Calculated properties

formula  space group  case  experiment  theory  remark  result
C8 Si7 W1  Pm, no. 6  N_C defect (site 2 of 8), 1-in-16 replacement  -  r2SCAN+SOC  -  density of states within about 0.4 eV of the Fermi level 0.150 states/eV per atom
rock-salt CrN  Fm-3m  -  ordered moment = 2.4 μB (for Cr, in the orthorhombic phase below the Néel point, by neutron diffraction)  OFR2  not the ground state  density of states within about 0.4 eV of the Fermi level 0.782 states/eV per atom; spin polarisation near the Fermi level 66.51 %; largest spin moment on one atom 2.435 μB
C3 Hf6 N2 O1  P-1, no. 2  -  -  HSEsol  -  density of states within about 0.4 eV of the Fermi level 0.190 states/eV per atom
As3 Ge1 Te4 Y8  R-3m, no. 166  P_Te defect (site 1 of 2), 1-in-8 replacement  -  LDA  -  density of states within about 0.4 eV of the Fermi level 0.299 states/eV per atom
F6 Li1 Tc1  Fm-3m, no. 225  -  -  r2SCAN+D3(BJ)-ATM  doubtful: the average over energy may be far from the value at the Fermi level itself, and can even change the other way  density of states within about 0.4 eV of the Fermi level 0.996 states/eV per atom
Ta4NbV3C8  Pmm2  B substituting for C (site 4 of 6), 1 in 16  -  r²SCAN  -  density of states within about 0.4 eV of the Fermi level 0.402 states/eV per atom
Ti2MnFePt2Ga2  P-4m2  Ir substituting for Pt (site 2 of 2), 1 in 8  -  r²SCAN  -  density of states within about 0.4 eV of the Fermi level 0.666 states/eV per atom; spin polarisation near the Fermi level -21.36 %; net spin moment of the cell 21.1 μB; largest spin moment on one atom 3.967 μB
β-Nb2C  -  B_C defect (site 1 of 2), dopant: B, 4.17%  -  r²SCAN  -  density of states within about 0.4 eV of the Fermi level 0.454 states/eV per atom
Ba2Ru3O10  C2/m  -  -  GAM  -  density of states within about 0.4 eV of the Fermi level 0.642 states/eV per atom
SrNiAl2  R-3m  -  -  BEEF-vdW  -  density of states within about 0.4 eV of the Fermi level 0.685 states/eV per atom
Fe1 Sc3 Si3  C2/m, no. 12  -  -  mBEEF  -  density of states within about 0.4 eV of the Fermi level 0.582 states/eV per atom
TiCu3S4  I-42m  neutral Cu vacancy (site 1 of 2), 32-atom cell  -  r²SCAN  -  density of states within about 0.4 eV of the Fermi level 0.731 states/eV per atom
Hf4 S8 Te2 Zr1  P3m1, no. 156  -  -  rev-vdW-DF2  -  density of states within about 0.4 eV of the Fermi level 0.235 states/eV per atom
Cu3 S4 Sb1  P-43m, no. 215  As_S defect, dopant: As, 25%  -  AM05  -  density of states within about 0.4 eV of the Fermi level 0.432 states/eV per atom
B1 C5 Mo2 Si2 Ta2  Cm, no. 8  closely spaced impurity pair  -  MS1  -  density of states within about 0.4 eV of the Fermi level 0.456 states/eV per atom
In1 Mn1 V6  Pm-3, no. 200  neutral Va_Mn defect, 32 atoms per supercell  -  HSE06  -  density of states within about 0.4 eV of the Fermi level 0.718 states/eV per atom
Ag3 Pt13  Amm2, no. 38  -  -  GAM  -  density of states within about 0.4 eV of the Fermi level 1.248 states/eV per atom
Rh1 Ta2 V1  P42/mmc, no. 131  Ti_Ta defect, 1-in-16 replacement  -  HSE06  -  density of states within about 0.4 eV of the Fermi level 0.515 states/eV per atom
alpha-Ta5Si3  -  -  -  LDA  -  density of states within about 0.4 eV of the Fermi level 0.382 states/eV per atom
In1 Ni6 Sb1  P4/mmm, no. 123  -  -  r2SCAN+rVV10  doubtful: the average over energy may be far from the value at the Fermi level itself, and can even change the other way  density of states within about 0.4 eV of the Fermi level 0.781 states/eV per atom
Al2 Ir1 Mg4 Pt1  P-6m2, no. 187  Ca_Mg defect (next to 3 Al, 3 Ir, 4 Mg and 1 Pt), 1-in-16 replacement  -  r²SCAN  -  density of states within about 0.4 eV of the Fermi level 0.419 states/eV per atom
Co1 Ga1 Se8 V3  R3m, no. 160  -  -  r²SCAN  -  density of states within about 0.4 eV of the Fermi level 0.203 states/eV per atom; spin polarisation near the Fermi level 86.53 %; largest spin moment on one atom 1.674 μB
Hf1 In1 Pd6  P4/mmm, no. 123  -  -  r²SCAN  doubtful: the average over energy may be far from the value at the Fermi level itself, and can even change the other way  density of states within about 0.4 eV of the Fermi level 0.411 states/eV per atom
Bi2 Pt3 Se2  I213, no. 199  Pb_Pt defect, 1-in-12 replacement  -  r²SCAN  -  density of states within about 0.4 eV of the Fermi level 0.305 states/eV per atom
Ag1 O3 Ru1  Pmmm, no. 47  -  -  SCAN+rVV10  -  density of states within about 0.4 eV of the Fermi level 0.535 states/eV per atom
C2 N5 Nb6 Ta1  P-6m2, no. 187  O_N defect (site 1 of 3), dopant: O, 6.67%  -  mBEEF  -  density of states within about 0.4 eV of the Fermi level 0.333 states/eV per atom
Au9 Bi1 Ga2  P6/mmm, no. 191  Si_Ga defect, 1-in-6 replacement  -  vdW-DF3-opt2  -  density of states within about 0.4 eV of the Fermi level 0.311 states/eV per atom
Ga4 In1 Mg11 Y16  I4/mmm, no. 139  -  -  r2SCAN+rVV10  -  density of states within about 0.4 eV of the Fermi level 0.772 states/eV per atom
Sc8P3Te3S  R-3m  -  -  HSE12  -  density of states within about 0.4 eV of the Fermi level 0.345 states/eV per atom
Rh1 V15  Pm-3m, no. 221  neutral Va_V defect (site 1 of 4), 32 atoms per supercell  -  MS-B86bl  -  density of states within about 0.4 eV of the Fermi level 1.287 states/eV per atom
Pt5 S4 Se5 Te1  P3m1, no. 156  -  -  r²SCAN  -  density of states within about 0.4 eV of the Fermi level 0.225 states/eV per atom
rhombohedral Sb  R-3m  Nb substituting for Sb, 1 in 54  -  optB86b-vdW  -  density of states within about 0.4 eV of the Fermi level 0.295 states/eV per atom